HSE06 run on Fe2Al (space group I4/mcm) finished: density of states within about 0.2 eV of the Fermi level = 0.256 states/eV per atom, spin polarisation near the Fermi level = -25.14 %, largest spin moment on one atom = 3.008 μB
mBEEF run on AlB2-type calcium disilicide (space group P6/mmm), P = 5 GPa finished: volume = 19.1 Å³ per atom [experiment: CaSi2 (P-3m1) at ambient pressure: volume = 22.25 Å³/atom (diffraction)]